Formula & Space group & System & measured & Theory & Result \\
\hline
RuTa & R$\bar{3}$m, rhombohedral & - & RuTa (P4/mmm): volume 15.96 Å³/atom (diffraction) & DFT (PBEsol) & average volume per atom 15.7 Å³/atom \\
zinc-blende GaP & F-43m & - & density 4130 kg/m³ (cubic -43m), a = 5.45 Å (300 K) & DFT (PBEsol) & calculated density 4.156 g/cm³; mean distance to the closest neighbouring atom 2.355 Å; a-axis length 5.439 Å; Ga-site bond length averaged over the 4 nearest neighbours 2.355 Å \\
WC-type CTa & - & - & CTa (Fm-3m): formation enthalpy -142 kJ/mol (298 K) & PET-OMat-S (machine-learned potential) & E$_{form}$ -0.23 eV per atom \\
ordered In$_{0.5}$Ga$_{0.5}$AlO$_3$ & R3, rhombohedral & biaxial ε$_∥$ = -1.2%, (0001) plane & - & DFT-LDA & strain energy per atom 4.734 meV atom⁻¹; average in-plane normal stress (+ tensile, − compressive) -6.449 GPa \\
ordered PbHgS$_{1.75}$Se$_{0.25}$ & Cm, monoclinic & - & - & PET-OMat-S (machine-learned potential) & average volume per atom 31.0 Å³/atom \\
ordered Sb$_2$Se$_{1.5}$Te$_{1.5}$ & Pm, monoclinic & - & - & DFT-LDA & hole effective mass m$_h$* harmonically averaged over directions 0.290 m_0 \\
WMoS4 & P-6m2 & - & - & rVV10 & calculated density 6.081 g/cm³; mean distance to the closest neighbouring atom 2.438 Å; a-axis length 3.214 Å; cell length c 12.45 Å; S-site bond length averaged over the 3 nearest neighbours 2.438 Å \\
AuLiO & Fddd, orthorhombic & -0.75% uniaxial deformation along [100] & - & DFT (r2SCAN) & calculated direct band gap 0.961 eV \\